[r²SCAN] trigonal AlLiTe₂ in #164: volume per atom = 24 A^3/atom
[DFT-LDA] orthorhombic Ti₄CN₃ in #47: volume per atom = 9 A^3/atom
[r²SCAN] rhombohedral RbCl in #160: volume per atom = 36 A^3/atom [lab value: RbCl (Fm-3m): volume 35.60 Å³/atom (diffraction)]
[GGA-PBEsol] tetragonal ordered In₀.₅Al₀.₅P in #115, 0.5 GPa: volume per atom = 23 A^3/atom
[PET-OMAD-S (machine-learned potential)] rhombohedral MgB₂GeO₆ in #148: volume per atom = 9 A^3/atom
[r²SCAN] tetragonal AuNbTi in #129, under uniaxial strain of +2.4% in the [100] direction: volume per atom = 17 A^3/atom
[BLYP] tetragonal HgK₂SiSe₄ in #121: volume per atom = 31 A^3/atom
[SevenNet-0 (machine-learned potential)] orthorhombic Rh₂Cr in #63 (remark: doubtful: it relaxed to a cell whose proportions differ from the given one's by over 8%): volume per atom = 13 A^3/atom
[HSE03] trigonal MoW₂GeC₄ in #156: volume per atom = 12 A^3/atom
[MS0] tetragonal SnGa₄Sb₂Te in #121, 4 GPa: volume per atom = 27 A^3/atom
[PET-MAD-S 1.6 (machine-learned potential)] orthorhombic AlAgTaTi in #47: volume per atom = 17 A^3/atom
[HSE] rock-salt CdS, under biaxial strain of -0.5% in the (110) plane: volume per atom = 20 A^3/atom [lab value: unstrained CdS (F-43m): volume 24.81 Å³/atom (diffraction)]
[MS2] cubic GaCuLaSc in #216: volume per atom = 22 A^3/atom
[HSE] rhombohedral Al₇P₂As₃Bi₂ in #160: volume per atom = 24 A^3/atom
[r²SCAN] Zn4SSe2Te in I-42m, -1% uniaxial strain along [001]: volume per atom = 23 A^3/atom
[GGA-PBEsol] hexagonal Bi₂AgBa₂Li in #187: volume per atom = 32 A^3/atom
[HSEsol] TiTaWMo in Pmmm: volume per atom = 16 A^3/atom
[HSE] HgZn4STe4 in R3m, +0.5% uniaxial strain along [1-100]: volume per atom = 28 A^3/atom
[optB86b-vdW] TiTa2Mo3 in P4/mmm: volume per atom = 16 A^3/atom
[HISS] tetragonal Zn₂CdMg₂O₅ in #119: volume per atom = 12 A^3/atom
[HSE12s] tetragonal PdIrTi₆ in #139: volume per atom = 16 A^3/atom
[optB86b-vdW] tetragonal Au₂RhY in #123: volume per atom = 18 A^3/atom
[GGA-PBEsol] orthorhombic GaNb₈ in #69: volume per atom = 17 A^3/atom
[PET-MAD-S 1.6 (machine-learned potential)] tetragonal Pt₂RuNb in #123: volume per atom = 15 A^3/atom
[HSEsol] hexagonal SnZnCa in #194: volume per atom = 24 A^3/atom [lab value: SnZnCa (P63mc): volume 23.86 Å³/atom (diffraction)]
[r²SCAN] hexagonal MoWHg₂N₄ in #187: volume per atom = 13 A^3/atom
[GGA-PBEsol] wurtzite InAs, under uniaxial strain of +2% in the [112̄0] direction: volume per atom = 28 A^3/atom [lab value: unstrained InAs (F-43m): volume 27.79 Å³/atom (diffraction)]
[HISS] tetragonal Nb₂ZrCN₂ in #139: volume per atom = 11 A^3/atom
[HSE] tetragonal LaMgNO in #123: volume per atom = 15 A^3/atom
[r²SCAN] monoclinic Pb₄SSe₂Te in #10, under biaxial strain of +1.6% in the (001) plane: volume per atom = 31 A^3/atom
[GGA-PBEsol] cubic AgZn₄Y in #216: volume per atom = 17 A^3/atom
[HISS] tetragonal Y₂Sb in #129: volume per atom = 28 A^3/atom